formula  space group  system  functional  remark  result  measured
CoWMo₆ intermetallic  C2/m  -  LDA  not the ground state  magnetization M 0.18 μ_B/atom  -
CaB₂Te₄  Cccm  -  HSE06  -  electron effective mass 0.36 mₑ  -
MgGeP₂O₈  C2/m  under uniaxial strain of -2% in the [001] direction  r²SCAN+D3(BJ)  without LO-TO splitting  top zone-centre optical mode 1261 cm^-1  -
cubic Na₃SbS₄  -  -  r²SCAN+D4  -  average volume per atom 22.6 Å³/atom  Na3SbS4 (P-421c): volume 23.39 Å³/atom (diffraction)
MgTaPt₂ intermetallic  P4/mmm  -  SCAN+rVV10  -  average volume per atom 15.2 Å³/atom  -
body-centered cubic TeF₆  -  -  r²SCAN+D3(BJ)  doubtful: two programs disagree under rev-vdW-DF2  average volume per atom 17.3 Å³/atom  -
HfNiCuIn intermetallic  F-43m  -  r²SCAN  -  enthalpy of formation -0.35 eV atom⁻¹  -
GaAl₂P₃ (gallium aluminum phosphide)  Immm  -  HSE06  without LO-TO splitting  top zone-centre optical mode 299 cm^-1  -
Li₂O (lithium oxide)  P4₂/mnm  initial symmetry P42/mnm  PET-OMat-S (machine-learned potential)  -  average volume per atom 9.6 Å³/atom  Li2O (Fm-3m): volume 8.19 Å³/atom (diffraction)
Au₂C (gold carbide)  P6₃/mmc  -  PBEsol  -  enthalpy of formation 1.38 eV atom⁻¹  -
LaSi₂NbO₈  I-4  -  PET-OMat-S+D3(BJ) (machine-learned potential)  without LO-TO splitting  top zone-centre optical mode 829 cm^-1  -
SrNiCuZn intermetallic  R3m  -  SCAN+rVV10  -  D(E) averaged from about 0.2 eV below to about 0.2 eV above EF 0.488 states/eV per atom; ⟨vF⟩ 5.095 10⁵ m/s  -